Computed values

optB88-vdW run on rock-salt silver bromide, Se_Br, 1 out of 16 finished: calculated widest gap near the Fermi level = 0.783 eV, calculated gap between filled and empty levels = 0.000 eV [experiment: undoped AgBr (Fm-3m): band gap 2.5 eV (powder, UV-vis diffuse reflectance)]
DFT-LDA run on Zr2S3Se (P3m1), neutral S vacancy (site 3 of 3), 54-atom cell finished: calculated widest gap near the Fermi level = 0.696 eV, calculated gap between filled and empty levels = 0.000 eV
HSE03 run on YSc4N5 (C2/m) finished: calculated widest gap near the Fermi level = 0.770 eV, calculated gap between filled and empty levels = 0.770 eV
HSEsol run on hexagonal Cl9Cr2Rb3 (No. 194), Va_Cl^0 (5-fold site), simulation box of 28 atoms finished: calculated widest gap near the Fermi level = 2.299 eV, calculated gap between filled and empty levels = 2.299 eV, net spin moment of the cell = 13 μB, largest spin moment on one atom = 3.296 μB
GGA-PBE run on In2Ga3AlP6 (P1), neutral In vacancy (site 2 of 2), 24-atom cell finished: calculated widest gap near the Fermi level = 0.859 eV, calculated gap between filled and empty levels = 0.000 eV
rev-vdW-DF2 run on beta-gallium(II) sulfide, Se_S, 1 out of 16 finished: calculated widest gap near the Fermi level = 1.489 eV, calculated gap between filled and empty levels = 1.489 eV [experiment: undoped GaS (layered hexagonal, P63/mmc): band gap 2.52 eV (photoconductivity spectroscopy)]
GGA-PBEsol run on rutile-type ZrO2 (P42/mnm), Cl substituting for O, 1 in 16 finished: calculated widest gap near the Fermi level = 3.355 eV, calculated gap between filled and empty levels = 0.000 eV [experiment: undoped ZrO2 (P21/c): band gap 5.3 eV]
PBE0 run on tetragonal boron nitride (No. 119), biaxially strained by -2% in the (001) plane finished: calculated widest gap near the Fermi level = 6.344 eV, calculated gap between filled and empty levels = 6.344 eV [experiment: unstrained BN (hexagonal, P63/mmc): band gap 6.0 eV (direct)]